Calculated properties

With HSE, we obtain for substitutional Bi on the S site (site 1 of 3) in wurtz-stannite Ag2CdS4Si (1-in-16 replacement) a calculated largest spacing between adjacent energy levels near the Fermi level of 0.816 eV, a calculated energy gap between occupied and unoccupied states of 0.816 eV, a total spin moment per cell of 1 μ_B and a maximum spin magnetic moment on a single atom of 0.264 μ_B. When undoped Ag2CdS4Si (Pmn21) is measured, the band gap is 2.56 eV (powder, diffuse reflectance).
Calculations on the neutral Ba vacancy in monoclinic Ba2CuO7Si2 (24-atom simulation cell) with HSE yield a calculated largest spacing between adjacent energy levels near the Fermi level of 3.924 eV, a calculated energy gap between occupied and unoccupied states of 1.364 eV, a total spin moment per cell of 0.000 μ_B and a maximum spin magnetic moment on a single atom of 0.000 μ_B.
With HSE, we obtain for the neutral Li interstitial in BGaP2 in Pm (24-atom simulation cell) a calculated largest spacing between adjacent energy levels near the Fermi level of 1.172 eV and a calculated energy gap between occupied and unoccupied states of 0.000 eV.
Calculations on Ge5Si7 in P-4m2 with M08-HX yield a calculated largest spacing between adjacent energy levels near the Fermi level of 2.883 eV and a calculated energy gap between occupied and unoccupied states of 2.883 eV.
Calculations on MoTe4V in P-3m1 with r²SCAN0 yield a calculated largest spacing between adjacent energy levels near the Fermi level of 1.230 eV, a calculated energy gap between occupied and unoccupied states of 1.230 eV and a maximum spin magnetic moment on a single atom of 1.699 μ_B.
With HSE, we obtain for substitutional Sb on the Ge site (site 4 of 9) in ordered Ge0.9Si0.1 in Cm (1-in-45 replacement) a calculated largest spacing between adjacent energy levels near the Fermi level of 0.780 eV and a calculated energy gap between occupied and unoccupied states of 0.000 eV.
With r²SCAN0, we obtain for neutral Ir on the Na site in H6IrNaRa in F-43m (36-atom simulation cell) (remark: doubtful) a calculated largest spacing between adjacent energy levels near the Fermi level of 2.810 eV.
Calculations on Cl6CrCsV in P312 with r²SCAN+rVV10 yield a calculated largest spacing between adjacent energy levels near the Fermi level of 0.955 eV and a calculated energy gap between occupied and unoccupied states of 0.716 eV.
With HSE, we obtain for Ga5NbSe9 in P1 (mid pair) a calculated largest spacing between adjacent energy levels near the Fermi level of 1.370 eV, a calculated energy gap between occupied and unoccupied states of 1.370 eV, a total spin moment per cell of 4 μ_B, a maximum spin magnetic moment on a single atom of 1.287 μ_B and a defect–defect interaction energy (negative if attractive) of -0.022 eV.
With r²SCAN, we obtain for the neutral Hg vacancy in ordered Cd0.5Hg0.5S0.5Te0.5 in I212121 (32-atom simulation cell) a calculated largest spacing between adjacent energy levels near the Fermi level of 0.468 eV and a calculated energy gap between occupied and unoccupied states of 0.000 eV.
Calculations on substitutional Cd on the Au site in AuK2Sb in Cmcm (1-in-8 replacement) with vdW-DF-C09 yield a calculated largest spacing between adjacent energy levels near the Fermi level of 0.782 eV and a calculated energy gap between occupied and unoccupied states of 0.000 eV.
Calculations on Sr substituting for K (6-fold site) in K3ReH6 in Fm-3m (1 in 12) with HSE (remark: doubtful) yield a calculated largest spacing between adjacent energy levels near the Fermi level of 1.051 eV and a calculated energy gap between occupied and unoccupied states of 1.051 eV.
With HSE, we obtain for W substituting for V in CaV2O6 in C2/m (1 in 6) a calculated largest spacing between adjacent energy levels near the Fermi level of 3.221 eV, a calculated energy gap between occupied and unoccupied states of 0.713 eV, a total spin moment per cell of 1 μ_B and a maximum spin magnetic moment on a single atom of 0.528 μ_B.
With HSE, we obtain for substitutional S on the N site (site 4 of 6) in Al3Ga2N6Sc in P3m1 (1-in-18 replacement) (remark: doubtful: the cell isn't fully relaxed) a calculated largest spacing between adjacent energy levels near the Fermi level of 2.391 eV, a calculated energy gap between occupied and unoccupied states of 0.705 eV, a total spin moment per cell of 1 μ_B and a maximum spin magnetic moment on a single atom of 0.053 μ_B.
With GGA-PBEsol, we obtain for substitutional Sb on the Se site in ordered SrSe0.8Te0.2 in I4/m (1-in-16 replacement) a calculated largest spacing between adjacent energy levels near the Fermi level of 1.284 eV and a calculated energy gap between occupied and unoccupied states of 0.000 eV.
Calculations on tavorite-type FLiNiO4S with RS-DDH yield a calculated largest spacing between adjacent energy levels near the Fermi level of 7.046 eV, a calculated energy gap between occupied and unoccupied states of 7.046 eV and a maximum spin magnetic moment on a single atom of 1.788 μ_B.
Calculations on neutral S on the Ga site (site 3 of 3) in ordered In0.625Ga0.375Se0.625S0.375 in P3m1 (48-atom simulation cell) with RS-DDH yield a calculated largest spacing between adjacent energy levels near the Fermi level of 0.490 eV, a calculated energy gap between occupied and unoccupied states of 0.271 eV, a total spin moment per cell of 1 μ_B and a maximum spin magnetic moment on a single atom of 0.237 μ_B.
Calculations on Pb substituting for Sn (site 2 of 2) in Sn2GeSiO8 in Imm2 (1 in 8) with GGA-PBEsol yield a calculated largest spacing between adjacent energy levels near the Fermi level of 1.409 eV and a calculated energy gap between occupied and unoccupied states of 1.409 eV.
Calculations on substitutional Se on the As site (next to 3 Al and 1 Ga) in ordered Ga0.2Al0.8P0.2As0.8 in Cm (1-in-20 replacement) with HSE yield a calculated largest spacing between adjacent energy levels near the Fermi level of 2.054 eV and a calculated energy gap between occupied and unoccupied states of 0.000 eV.
Calculations on La substituting for Y in Y6MoO12 in R-3 (8.33% La) with HSE yield a calculated largest spacing between adjacent energy levels near the Fermi level of 3.742 eV and a calculated energy gap between occupied and unoccupied states of 3.742 eV.
With HSE, we obtain for Al3C3Sc in P63/mmc a calculated largest spacing between adjacent energy levels near the Fermi level of 0.750 eV and a calculated energy gap between occupied and unoccupied states of 0.750 eV.
Calculations on the neutral As vacancy (site 2 of 4) in Al5As4InP2 in Pm (24-atom simulation cell) with AK13 yield a calculated largest spacing between adjacent energy levels near the Fermi level of 0.926 eV and a calculated energy gap between occupied and unoccupied states of 0.000 eV.
With HSE, we obtain for a neutral Zn-on-Te antisite in CaZnTeO5 in C2/c (32-atom cell) a calculated largest spacing between adjacent energy levels near the Fermi level of 2.078 eV, a calculated energy gap between occupied and unoccupied states of 0.667 eV, a total spin moment per cell of 2 μ_B and a maximum spin magnetic moment on a single atom of 0.899 μ_B.
With r²SCAN+rVV10, we obtain for K2LiScCl6 in I4/m a calculated largest spacing between adjacent energy levels near the Fermi level of 4.364 eV and a calculated energy gap between occupied and unoccupied states of 4.364 eV.